{"compound": "La2O3", "space_group": "R-3c, #167", "method": "DFT (LDA)", "mean atomic volume [Å3/atom]": 16.7, "measured": "La2O3 (Ia-3): volume 18.62 Å³/atom (diffraction)"}
{"compound": "MgRuGa (100)", "space_group": "Amm2, #38", "system": "thickness t = 14.7 Å", "method": "hybrid DFT (HSE06)", "remark": "doubtful: it includes the strain energy of another functional's geometry", "specific surface energy [J/m²]": 1.39}
{"compound": "MgCdSSe (110)", "space_group": "P4/mmm, #123", "system": "thickness t = 8.2 Å", "method": "r2SCAN+SOC", "calculated minimum direct band gap [eV]": 1.229}
{"compound": "Sr2Cu3O5 (100)", "space_group": "Cmmm, #65", "system": "thickness t = 5.8 Å", "method": "hybrid DFT (HSE06)", "remark": "doubtful: it includes the strain energy of another functional's geometry", "specific surface energy [J/m²]": 0.83}
{"compound": "La8Sb3As2S3", "space_group": "C2/m, #12", "method": "DFT (r2SCAN)", "formation enthalpy [eV per atom]": -1.92}
{"compound": "Au4Ag4Sn (110)", "space_group": "I4/mmm, #139", "system": "thickness t = 6.3 Å", "method": "HSE12s", "calculated band gap [eV]": 0.00}
{"compound": "Pb2Sn2S3Te", "space_group": "P-1, #2", "system": "neutral V(S) center (next to 2 Pb and 4 Sn), 32 atoms per supercell", "method": "hybrid DFT (HSE06)", "calculated widest gap in the density of states around EF [eV]": 0.580, "calculated gap between the highest occupied and lowest unoccupied levels [eV]": 0.000}
{"compound": "Ir3Ge", "space_group": "I4/mcm, #140", "system": "Ru(Ir) center (12-fold site), doped with 4.17% ruthenium", "method": "DFT (r2SCAN)", "cell length a [Å]": 5.275, "lattice parameter c [Å]": 8.198, "average distance from the dopant site to its 12 nearest neighbors [Å]": 2.745, "relative change in volume per atom [%]": -0.091}
{"compound": "FeAl", "space_group": "Imma, #74", "system": "neutral Fe(Al) center, 36 atoms per supercell", "method": "DFT-PBEsol", "near-Fermi-level density of states (DOS, window half-width ≈ 0.4 eV) [states/eV per atom]": 0.825, "near-EF spin polarization [%]": -22.90, "total spin moment per cell [Bohr magnetons]": 32.77, "maximum spin magnetic moment on a single atom [Bohr magnetons]": 2.316}
{"compound": "Co3PtPd", "space_group": "R3m", "system": "(11-20) surface, 6.6 Å film", "method": "optPBE-vdW", "near-Fermi-level density of states (DOS, window half-width ≈ 0.2 eV) [states/eV per atom]": 1.131, "near-EF spin polarization [%]": -65.53, "maximum spin magnetic moment on a single atom [Bohr magnetons]": 1.979}
{"compound": "Ba3Cu2O5", "space_group": "Immm", "method": "hybrid DFT (HSE06)", "calculated band gap [eV]": 0.00}
{"compound": "Co4NiCu", "space_group": "P-6, #174", "system": "Mn(Cu) center, site fraction 1/6", "method": "vdW-DF2", "remark": "doubtful: it includes the strain energy of another functional's geometry", "substitution energy [eV]": -0.30}
{"compound": "La2Pt3NiIn2 (11-20)", "space_group": "P3m1, #156", "system": "thickness t = 11.4 Å", "method": "DFT (r2SCAN)", "near-Fermi-level density of states (DOS, window half-width ≈ 0.2 eV) [states/eV per atom]": 0.479}
{"compound": "R-phase BiFeO3", "system": "Sc(Fe) center, site fraction 1/8", "method": "hybrid DFT (HSE06)", "remark": "doubtful: it includes the strain energy of another functional's geometry", "substitution energy [eV]": -4.74}
{"compound": "Ca2HgBr6", "space_group": "C2/m, #12", "system": "sheet, layer count 1", "method": "r2SCAN+D3(BJ)", "conduction band minimum below the vacuum level [eV]": 4.67}
{"compound": "cubic CaSiO3 perovskite", "system": "Pd(Ca) center, doped with 12.5% palladium", "method": "DFT (r2SCAN)", "total spin moment per cell [Bohr magnetons]": 2, "maximum spin magnetic moment on a single atom [Bohr magnetons]": 1.340}
{"compound": "ZnPS3", "space_group": "R-3, #148", "system": "sheet, layer count 1", "method": "r2SCAN+D3(BJ)", "energy of cleavage [J/m²]": 0.30}
{"compound": "Ti2Pt2Pd", "space_group": "P4/mbm, #127", "system": "neutral V(Ti) center, 30-atom host supercell, chemical potentials taken from the elemental phases", "method": "DFT (r2SCAN)", "E_form [eV]": 2.90}
{"compound": "Sc5Si2Te", "space_group": "Fmmm", "system": "neutral Te-on-Sc antisite (9-fold site), 32-atom cell, from the pure elements", "method": "MS1", "remark": "doubtful: it includes the strain energy of another functional's geometry", "E_form [eV]": 0.53}
{"compound": "Mg9Si5", "space_group": "P63/m, #176", "system": "Zr(Mg) center (11-fold site), site fraction 1/18", "method": "DFT-PBEsol", "near-Fermi-level density of states (DOS, window half-width ≈ 0.4 eV) [states/eV per atom]": 0.264}
{"compound": "Ti4Al3", "space_group": "P63/m, #176", "method": "EAM (force field)", "wavenumber of the lowest-lying optical phonon at the Brillouin zone centre (negative if imaginary) [1/cm]": 94.55}
{"compound": "ZrSe3", "space_group": "P21/m, #11", "system": "Ru(Zr) center, site fraction 1/8", "method": "SOGGA11", "calculated widest gap in the density of states around EF [eV]": 0.415, "calculated gap between the highest occupied and lowest unoccupied levels [eV]": 0.415, "measured": "undoped ZrSe3 (P21/m): band gap 1.1 eV (single crystal, 295 K, optical absorption)"}
{"compound": "LaYAgCu", "space_group": "P4mm", "system": "(110) surface, 7.5 Å film", "method": "DFT-PBEsol", "near-Fermi-level density of states (DOS, window half-width ≈ 0.2 eV) [states/eV per atom]": 0.979}
{"compound": "Sc3In3Al2N8", "space_group": "P3m1", "system": "neutral Sc vacancy, 32-atom cell", "method": "hybrid DFT (HSE06)", "calculated widest gap in the density of states around EF [eV]": 1.121, "calculated gap between the highest occupied and lowest unoccupied levels [eV]": 1.121, "total spin moment per cell [Bohr magnetons]": 3, "maximum spin magnetic moment on a single atom [Bohr magnetons]": 0.647}